Calculated properties

r2SCAN run on Mn3Fe4 [R3m], (11-20) surface, 6.1 Å film (remark: not the ground state) finished: magnetic moment per atom = 3.35 μB/atom
r²SCAN+D3(BJ) run on Pd3Cu5 [Cmmm], neutral Pd vacancy (next to 10 Cu and 2 Pd), 32-atom cell, Cu-rich (remark: doubtful: it includes the strain energy of another functional's geometry) finished: E_f = 1.64 eV
PBEsol run on In4GaP2As3 [C2] finished: arithmetic mean of the Voigt and Reuss shear moduli = 31.58 GPa, E_Hill = 81.10 GPa, ν (Hill average) = 0.284, HV (empirical estimate) = 4.768 GPa, longitudinal wave velocity of the polycrystalline aggregate = 4.467 km/s, transverse elastic wave velocity in the polycrystal = 2.453 km/s
PBEsol+U run on SrLa2ZrO6 [R3], Ta substituting for Zr, 1 in 4 finished: total spin magnetic moment of the cell = 1 Bohr magnetons, largest single-site spin moment (m_max) = 0.425 Bohr magnetons
r2SCAN run on ZrAu2Al intermetallic [P63/mmc] finished: volume = 18.5 Å3/atom
LDA run on cubic rubidium hexaiodopalladate(IV) finished: calculated energy gap between occupied and unoccupied states = 0.025 eV
r2SCAN run on lanthanum cobalt gallium germanide (La3CoGa3Ge2) [P-62m], (10-10) facet, 6.2 Å film finished: surface energy γ = 0.94 J m-2
r2SCAN run on titanium copper gallium nitride (Ti4CuGaN2) [P-6m2], neutral gallium-on-nitrogen antisite, 32-atom cell, from the pure elements finished: E_f = 7.82 eV
PET-OMat-S+D3(BJ) (machine-learned potential) run on Zn8S5Se3 [Pmm2], gallium substitutional on zinc (site 4 of 5), 1 in 16 finished: substitution energy E_sub = 1.05 eV
r2SCAN run on LaAuIn intermetallic, (001)-oriented film, about 12 Å thick (on the ordered crystal's own axes), with Ca for the outermost La finished: work function φ = 3.05 eV
MACE-MPA-0 (machine-learned potential) run on BaAg2SnTe2SSe [P1] finished: bulk modulus K = 22 GPa
HSE06 run on 3R-LaCuO2, tungsten substitutional on copper, 1 in 8 (remark: doubtful: it includes the strain energy of another functional's geometry) finished: substitution energy E_sub = 3.66 eV
HSE06+D3(BJ) run on CaP2O4H4 [C2/c], N substituting for O (2-fold site), 1 in 16 finished: calculated largest gap near EF = 3.378 eV, calculated energy gap between occupied and unoccupied states = 2.897 eV, total spin magnetic moment of the cell = 1 Bohr magnetons, largest single-site spin moment (m_max) = 0.550 Bohr magnetons
r²SCAN+rVV10 run on YVO3 [Pnma], Se substituting for O (5-fold site), 1 in 24 (remark: doubtful: it includes the strain energy of another functional's geometry) finished: substitution energy E_sub = 5.93 eV
r2SCAN run on Sn3GeC4 [Cm] finished: formation energy = 0.72 eV atom⁻¹
r2SCAN run on PdSe [R3m] finished: volume = 19.2 Å3/atom [measured: PdSe (P42/mbc): volume = 19.50 Å³/atom (153 K, diffraction)]
HSE06 run on Sr2CoZnO2Se2 [Cm], sulfur substitutional on oxygen (next to 1 Zn), 1 in 8 finished: calculated largest gap near EF = 2.934 eV, calculated energy gap between occupied and unoccupied states = 2.934 eV, total spin magnetic moment of the cell = 0.000 Bohr magnetons, largest single-site spin moment (m_max) = 2.429 Bohr magnetons
DD-PBE0 run on K2FeC4O4 [Fddd], Mn substituting for Fe, 1 in 4 finished: calculated largest gap near EF = 2.870 eV, calculated energy gap between occupied and unoccupied states = 2.759 eV, total spin magnetic moment of the cell = 1 Bohr magnetons, largest single-site spin moment (m_max) = 0.064 Bohr magnetons
HSE06 run on K3ReC4N4O2 [P-1] finished: calculated largest gap near EF = 4.040 eV, calculated energy gap between occupied and unoccupied states = 4.040 eV
HSE06 run on scandium indium aluminum nitride (Sc3In3Al2N8) [P3m1], neutral aluminum self-interstitial, 32-atom cell finished: calculated largest gap near EF = 1.158 eV, calculated energy gap between occupied and unoccupied states = 0.000 eV
r2SCAN run on GaI2 [C2], (100) surface, 12.4 Å film finished: surface energy γ = 0.06 J m-2
PET-OMat-S (machine-learned potential) run on Cd4Zn6TeS3Se6 [Pm] finished: transverse elastic wave velocity in the polycrystal = 2.095 km/s, elastic Debye temperature θD = 237.0 K
HSE06 run on indium gallium fluoride (In5GaF8) [I-4] finished: calculated largest gap near EF = 3.111 eV, calculated energy gap between occupied and unoccupied states = 3.111 eV
HSE06 run on Ca3La3Sn4 intermetallic [Amm2], yttrium substitutional on lanthanum (site 1 of 2), 1 in 9 finished: DOS near EF (about ±0.4 eV) = 0.457 states/eV per atom
PBEsol+D3(BJ) run on CdCl2 [R-3m], sheet, 2 layers finished: CBM depth below vacuum = 4.28 eV
DSH run on strontium gold bismuth oxide (Sr2AuBiO6) [C2/m] finished: calculated largest gap near EF = 4.157 eV, calculated energy gap between occupied and unoccupied states = 4.157 eV
rVV10 run on PuCoAl intermetallic [P-62m] (remark: doubtful) finished: DOS near EF (about ±0.4 eV) = 2.040 states/eV per atom, spin polarisation of the electronic states near the Fermi level = 65.57 %, largest single-site spin moment (m_max) = 4.838 Bohr magnetons
rMS-RPBEl run on HfTaNb intermetallic [P3m1], neutral niobium-on-tantalum antisite, 27-atom cell, from the pure elements (remark: doubtful: it includes the strain energy of another functional's geometry) finished: E_f = -0.08 eV
DD-RSH-CAM run on Ag2MnI4 [P-42m] finished: calculated largest gap near EF = 4.062 eV, calculated energy gap between occupied and unoccupied states = 4.062 eV, largest single-site spin moment (m_max) = 4.639 Bohr magnetons
r2SCAN run on TiAl (titanium monoaluminide) [I41/amd], neutral titanium-site vacancy, 36-atom cell finished: DOS near EF (about ±0.4 eV) = 0.751 states/eV per atom
HSE06 run on niobium titanium oxide (NbTi3O8) [Immm], neutral oxygen-site vacancy (site 2 of 3), 36-atom cell (remark: doubtful: the run may have ended in a false, metastable or unconverged electronic or spin state) finished: DOS near EF (about ±0.4 eV) = 0.324 states/eV per atom
PBEsol run on hafnium tantalum silicide (HfTaSi) [I4/mmm] (remark: without LO-TO splitting) finished: ω_max(Γ) = 364 cm^-1